Calculated properties

[r2SCAN] strontium gold aluminum germanide SrAuAl₂Ge (I4mm, tetragonal): volume = 20.9 Å³/atom
[PBEsol] zirconium titanium germanide ZrTi₃Ge₂ (Fmm2, orthorhombic), +2.4% uniaxial strain along [100]: volume = 16.9 Å³/atom
[r²SCAN+rVV10] Sc₄PtNi₂In intermetallic (R3̄m, rhombohedral): volume = 17.7 Å³/atom
[PBEsol] NaMgAsI₆ (P312, trigonal): volume = 35.9 Å³/atom
[PET-MAD-S 1.6 (machine-learned potential)] YAu₂Al₂ intermetallic (I4/mmm, tetragonal): volume = 19.6 Å³/atom
[PBEsol] SnGeO₃ (Cmcm, orthorhombic): volume = 12.6 Å³/atom
[r2SCAN] hafnium carbide Hf₂C (P3̄m1, trigonal): volume = 16.5 Å³/atom
[r2SCAN] zirconium palladium silicide ZrPd₂Si₃ (I4/mmm, tetragonal): volume = 16.2 Å³/atom
[MACE-MPA-0 (machine-learned potential)] iron titanium silicide Fe₄TiSi₃ (P4/mmm, tetragonal), -1% biaxial strain in the (001) plane: volume = 10.7 Å³/atom
[MACE-MPA-0 (machine-learned potential)] ruthenium nickel silicide RuNi₂Si₄ (R3̄m, rhombohedral): volume = 13.6 Å³/atom
[HSE06] MgIn₂Se₂Te₂ (C2, monoclinic), -3.6% biaxial strain in the (001) plane: volume = 31.2 Å³/atom
[r²SCAN+D3(BJ)] WTiS₂Se₂ (P6̄m2, hexagonal), +1.2% biaxial strain in the (0001) plane: volume = 20.1 Å³/atom
[PET-MAD-S 1.6 (machine-learned potential)] Mg2SnCdSe4 (C2/m), +0.75% biaxial strain in the (010) plane: volume = 23.1 Å³/atom
[PET-OMat-S (machine-learned potential)] SrNiIrSn₂ intermetallic (P4/nmm, tetragonal): volume = 22.2 Å³/atom
[MACE-MPA-0 (machine-learned potential)] MgSc₂Fe intermetallic (P4/mmm, tetragonal): volume = 19.4 Å³/atom
[r²SCAN+rVV10] Ba₄Sn₂SO₇ (C2/m, monoclinic): volume = 18.0 Å³/atom
[HISS] Pb₂Sn₂SeS₃ (Cmmm, orthorhombic): volume = 26.0 Å³/atom
[PET-OMat-S (machine-learned potential)] SrAu2P2 (I4/mmm): volume = 20.6 Å³/atom
[LDA] Pt₂Al₃ intermetallic (P3̄m1, trigonal), -1.2% uniaxial strain along [0001]: volume = 15.5 Å³/atom
[SevenNet-0 (machine-learned potential)] Ba3Mg3In2Ga (P-62m), +3% biaxial strain in the (11-20) plane: volume = 33.7 Å³/atom
[PBEsol] Zn4SSe3 (Amm2): volume = 21.6 Å³/atom
[PBEsol] Zr3NiGa2Al3 (P-62m): volume = 16.7 Å³/atom
[PBEsol] NiSiP₂ (R3m, rhombohedral): volume = 16.5 Å³/atom
[r2SCAN] Pd₇Au₂ intermetallic (P3̄1m, trigonal): volume = 15.7 Å³/atom
[PET-OMAD-S (machine-learned potential)] gold aluminum sulfide AuAlS₂ (I4̄2d, tetragonal): volume = 20.5 Å³/atom
[SevenNet-l3i5+D3(BJ) (machine-learned potential)] magnesium metagermanate (MgGeO₃) (P4mm, tetragonal): volume = 11.5 Å³/atom; vs experiment: MgGeO3 (C2/c): volume 10.88 Å³/atom (293 K, diffraction)
[r2SCAN] NiCu₄ intermetallic (P4₂/m, tetragonal), at 8 GPa: volume = 10.8 Å³/atom
[PBEsol] niobium phosphide Nb₃P₄ (Immm, orthorhombic): volume = 15.0 Å³/atom
[LDA] Sn₂S₃Se (P1̄, triclinic): volume = 22.3 Å³/atom
[MACE-MPA-0 (machine-learned potential)] wurtzite-stannite copper zinc silicon selenide, at 1 GPa: volume = 21.6 Å³/atom
[MACE-MPA-0 (machine-learned potential)] scandium titanium arsenide Sc₂TiAs₃ (P3̄m1, trigonal): volume = 19.3 Å³/atom
[PBEsol] RbKH₂S₂O₆ (P1, triclinic), +1.5% uniaxial strain along [001]: volume = 14.3 Å³/atom